First-principles data

rMS-RPBEl predicts that full-Heusler TiNi<sub>2</sub>Sn has a volume of 14.0 Å³/atom. In the lab, it shows a volume of 14.11 Å³/atom (diffraction). MS1 predicts that Ta<sub>2</sub>NbAu (space group P4/mmm) has a volume of 17.4 Å³/atom. PBEsol+D4 gives HgGaTeI (space group P3m1) a volume of 31.2 Å³/atom. DFT (PBEsol) predicts that Be<sub>2</sub>Cd<sub>2</sub>SeS<sub>3</sub> (space group Pm) has a volume of 19.5 Å³/atom. PET-OMAD-S (machine-learned potential) predicts that B3 ZnO has a volume of 11.8 Å³/atom. Experimentally, ZnO (P63mc) has a volume of 11.90 Å³/atom (298 K, diffraction). revTPSS gives orthorhombic KNbO<sub>3</sub> (biaxially strained by -2.4% in the (001) plane) a volume of 12.8 Å³/atom. Measurements on unstrained KNbO3 (Amm2) find a volume of 12.94 Å³/atom (diffraction). DFT-LDA predicts that KNaTa<sub>2</sub>O<sub>6</sub> (space group Fm-3m) has a volume of 12.2 Å³/atom. optB88-vdW predicts that NbVN (space group P31m) has a volume of 12.0 Å³/atom. DFT (PBEsol) gives GaAl2As2Sb (space group Imm2) (+3.6% biaxial strain in the (010) plane) a volume of 26.1 Å³/atom. MACE-MPA-0 (machine-learned potential) gives TaNiSi (space group F-43m) a volume of 14.9 Å³/atom. DFT (r2SCAN) predicts that Zr<sub>3</sub>Au (space group P4/mmm) has a volume of 21.5 Å³/atom. Experimentally, Zr3Au (Pm-3n) has a volume of 20.64 Å³/atom (diffraction). MACE-MPA-0 (machine-learned potential) gives GdCuO<sub>2</sub> (space group P6<sub>3</sub>/mmc) (biaxially strained by -3% in the (0001) plane) a volume of 15.8 Å³/atom.